{"formula": "NbWGeSi3", "sg": "P4mm", "case": "neutral W-on-Nb antisite, 24-atom cell, from the pure elements", "xc": "r2SCAN", "E_form [eV]": 0.68}
{"formula": "ZrTi5C6", "sg": "C2/m", "xc": "r2SCAN", "minimum interatomic distance [Å]": 2.140}
{"formula": "Mg2Sc3Zr", "sg": "P4/mmm", "xc": "r2SCAN", "remark": "doubtful", "unit-cell parameter c [Å]": 13.24}
{"formula": "Hf2TiSe6", "case": "neutral Hf-on-Ti antisite defect (Hf_Ti) in a sheet, 36-atom cell", "xc": "r2SCAN", "E_vac − E_VBM [eV]": 5.75}
{"formula": "Ca2Cu4SiGe", "sg": "P-3m1", "xc": "optB88-vdW", "remark": "doubtful: it includes the strain energy of another functional's geometry", "formation energy [eV/atom]": -0.26}
{"formula": "ZrAu3", "sg": "Pmmn", "case": "(100) surface, 4.8 Å film", "xc": "r2SCAN", "work function Φ [eV]": 4.52}
{"formula": "tetragonal YOCl (100) surface", "case": "5.8 Å film", "xc": "PBEsol", "conduction band minimum below the vacuum level [eV]": 1.97}
{"formula": "Ag3Cu2Al5", "sg": "Cm", "case": "Si at the Al position (Si_Al) (next to 1 Ag, 6 Al and 5 Cu), 1 in 15", "xc": "PBEsol", "substitution energy E_sub [eV]": 0.56}
{"formula": "Zr5Sc3Pb8", "sg": "Cm", "xc": "r2SCAN", "formation energy [eV/atom]": -0.30}
{"formula": "FrScSe2", "sg": "P6_3/mmc", "xc": "HSE06", "mean atomic volume [Å³ per atom]": 30.0}
{"formula": "M-YTaO4", "xc": "r2SCANh", "calculated widest DOS gap near the Fermi level EF [eV]": 5.456, "calculated energy gap between occupied and unoccupied states [eV]": 5.456, "lab value": "optical gap 5.0 eV (single crystal, absorption edge from Tauc plots of polarized transmittance)"}
{"formula": "Mn2Ga5", "sg": "P4/mbm", "xc": "r2SCAN", "lattice constant a [Å]": 8.800, "unit-cell parameter c [Å]": 2.693, "density ρ [g/cm³]": 7.302, "average nearest-neighbor distance ⟨dNN⟩ [Å]": 2.625, "minimum interatomic distance [Å]": 2.603, "lab value": "a = 8.8, c = 2.69 Å (κ, Hg5Mn2 type)"}